First-principles data

PdSe in #194; DFT-r2SCAN; V/N 18.4 Å³/atom; vs measured: PdSe (P42/mbc): volume 19.50 Å³/atom (153 K, diffraction)
Ca2Mn3O8 in C2/m; DFT-r2SCAN; magnetic moment per atom 0.00 μB/atom
Ca₂MoO₅ in #5; derived from AFQMC on cohesion (with the RPA's size correction); correlation part of the cohesive energy 2.56 eV per atom
Cd₄ZnS₅ in #82; DD-r2SCANH with spin-orbit coupling; theoretical band gap 2.80 eV
spinel MnFe2O4 in Fd-3m, transition: Curie; HSE06 fit to orders; T_C^MFA (HSE06 total-energy mapping) 710 K; θ_CW (HSE06, fit to magnetic configurations) -716 K; magnon bandwidth from HSE06 energy mapping 95 meV; spin-wave stiffness D from HSE06 energy mapping 384 meV Å²; vs measured: Curie-Weiss temperature 580 K (spinel, polycrystal, magnetic susceptibility)
RbYMnWO₆ in #4; DFT-r2SCAN; V/N 14.1 Å³/atom
MgBeS₂ in #122; the RPA on formation and cohesion (on r2SCAN's orbitals); atomisation energy per atom within the random phase approximation (RPA) 3.98 eV per atom; RPA-calculated E_form -1.473 eV per atom
inverse spinel Zn₂SnO₄ in #74; DFT-r2SCAN; V/N 11.6 Å³/atom
C15 HfW₂; DFT-r2SCAN; bulk elastic modulus 231 GPa
FeSiO3 in C2/c; derived from the RPA on the spins' coupling (on r2SCAN+U's orbitals) (remark: too small to rank the orders); E_FM − E_AFM for the lowest antiparallel configuration (RPA) 1 meV per magnetic atom
CaBeO2 in P3121; DFT-r2SCAN; heat of formation -3.07 eV per atom
C₃O₆N₈ in #18; evGW0; theoretical band gap 6.38 eV
Mg₂AlCr₃S₈ in #166, transition: Néel; HSE06 fit to orders; mean-field Néel temperature T_N from HSE06 energy mapping 165 K; θ_CW (HSE06, fit to magnetic configurations) 132 K; magnon bandwidth from HSE06 energy mapping 46 meV; HSE06 magnon velocity v_m by the energy-mapping method 2.8 km s⁻¹
Si₂N₃H in #36; diffusion Monte Carlo on cohesion (with LDA's fixed nodes, against r2SCAN+rVV10); cohesive energy correction ΔE_coh from diffusion quantum Monte Carlo 0.00 eV per atom
InAl2P3 in Cc; DFT-r2SCAN; heat of formation -0.62 eV per atom
Rh8Pd in I4/mmm, (411) surface; DFT-r2SCAN; workfunction 4.92 eV
Co2B in I4/mcm, element: Co; r2SCAN, initial state alone; site-averaged Co 2p3/2 BE (initial-state approximation) 778.98 eV; site-to-site spread (max − min) of Co 2p3/2 binding energies in the initial-state approximation 0.00 eV
TiCoRuAl in #216; PBEsol+DMFT at 600 K with a fixed double counting; magnetic-ion share of the DMFT DOS at the gap edge where that share is smaller (0 if gapless or if a wide band sets the gap) 0.00 %
YInO₃ in #185; DFT-HSE06; heat of formation -2.67 eV per atom
NiAs-type ScTe in #194; DFT-PBEsol; V/N 24.5 Å³/atom
Ba₂HgS₃ in #62; DFT-HSE06; theoretical minimum direct energy gap 2.32 eV; theoretical fundamental gap including spin–orbit effects 2.30 eV
double perovskite Ba₂ScSbO₆; DFT-HSE06; theoretical minimum direct energy gap 5.49 eV; vs measured: band gap 4.2 eV (powder, diffuse reflectance)
Cs₂LiBr₃ in #63; r2SCAN+rVV10; heat of formation -1.95 eV per atom
CH₂ClF in #4; rev-vdW-DF2; magnetic moment per atom 0.00 μB/atom
half-Heusler TiCoSb in #216; DFT-r2SCAN; relative total energy ΔE of the ZrBeSi-type polymorph 349 meV per atom
pyrochlore Lu₂V₂O₇ in #227; DFT-HSE06; heat of formation -3.12 eV per atom
CNS₂F₅ in #2, (001) face; r2SCAN+rVV10; surface energy per unit area 0.09 J m⁻²
NbSe₄ in #124; r2SCAN+DMFT at 600 K with a fixed double counting, paramagnetic; theoretical paramagnetic-phase band gap from dynamical mean-field theory 0.0 eV; DMFT mass enhancement 1.06; DMFT instantaneous local magnetic moment 1.651 μB; long-lived local magnetic moment (DMFT) 0.08 μB
rock-salt MgS; DFT-r2SCAN; high-frequency dielectric constant ε_∞ (r2SCAN) 4.90; vs measured: electronic permittivity 5.11 (rock-salt)
Ga2SeS in P-3m1; r2SCAN+rVV10; heat of formation -0.71 eV per atom
NbNi₁₂Sb₃ in #25; DFT-r2SCAN; magnetic moment per atom 0.00 μB/atom
BaCu₃O₄ in #65, double counting: fixed, bands: r2scan, kelvin: 600; r2SCAN+DMFT at 600 K with a fixed double counting, paramagnetic; theoretical paramagnetic-phase band gap from dynamical mean-field theory 0.0 eV; largest long-lived local moment along one axis in paramagnetic DMFT 0.54 μB; maximum DMFT instantaneous local moment √⟨m_z²⟩ 0.85 μB